DFT results

ordered BaTe₀.₇₅Se₀.₂₅ (Pm3̄m) by MACE-MPA-0+D3(BJ) (machine-learned potential) => volume 41.1 Å³ per atom
Na₃TaSb₂O₉ (P3̄m1) by LDA => volume 11.9 Å³ per atom
Ti4Al2CN (P-3m1) by PBEsol => volume 13.2 Å³ per atom
MoRu₃ (P6₃/mmc) by PET-MAD-S 1.6 (machine-learned potential) => volume 14.0 Å³ per atom
quartz (SiO₂) (P3₁21) by SevenNet-0 (machine-learned potential) => volume 13.4 Å³ per atom [experimental value: volume = 13.03 Å³/atom (diffraction)]
ordered Al₀.₅Ga₀.₅P (P4̄m2) by PET-OMat-S (machine-learned potential) => volume 20.9 Å³ per atom
Sr2ZrTiO6 (P4/mmm) by r²SCAN => volume 13.1 Å³ per atom
Ru₂Al₃ (I4/mmm) by LDA => volume 13.2 Å³ per atom
InBi (Immm) by PBEsol => volume 29.0 Å³ per atom [experimental value: InBi (P4/nmm): volume = 29.88 Å³/atom (diffraction)]
zinc blende InP by WC => volume 25.4 Å³ per atom [experimental value: volume = 25.03 Å³/atom (diffraction)]
ordered PbSe₀.₅S₀.₅ (P4/mmm) by PBEsol => volume 27.2 Å³ per atom
BaSbBr (Fdd2) by PET-OMat-S+D3(BJ) (machine-learned potential) => volume 38.2 Å³ per atom
NaLiNb2O6 (R3) by PBE => volume 12.4 Å³ per atom
BaAu₂O₄ (I4₁/a) by MACE-MPA-0 (machine-learned potential) => volume 16.1 Å³ per atom [experimental value: volume = 15.14 Å³/atom (diffraction)]
ordered Hf₀.₅Ti₀.₅O₂ (I4₁/amd) by PET-OMat-S (machine-learned potential) => volume 12.3 Å³ per atom
MnNiSeTe (P3m1) by PET-OMat-S (machine-learned potential) => volume 18.8 Å³ per atom
rhombohedral Sb₂Se₃ by PBE+D3(BJ) => volume 26.2 Å³ per atom [experimental value: Sb2Se3 (Pnma): volume = 26.92 Å³/atom (diffraction)]
ordered Cd₀.₅Zn₀.₅Se (P3m1) by PET-OMat-S (machine-learned potential) => volume 26.7 Å³ per atom
fcc Au by CHGNet 0.3.0 (machine-learned potential) => volume 18.1 Å³ per atom [experimental value: volume = 16.96 Å³/atom (diffraction)]
Mg₃ZnSi₂O₈ (P3̄m1) by MACE-MPA-0+D3(BJ) (machine-learned potential) => volume 10.6 Å³ per atom
CsRb3Li2In2Cl12 (R3m) by r²SCAN => volume 27.0 Å³ per atom
ordered Si₀.₃₇₅Ge₀.₆₂₅ (P4̄3m) by GFN1-xTB (tight binding) => volume 23.4 Å³ per atom
Bi2Sb2SeTe5 (Pm) by PET-OMat-S+D3(BJ) (machine-learned potential) => volume 32.2 Å³ per atom
Li₄SO (P4/mmm) by PBE+D3(BJ) => volume 11.2 Å³ per atom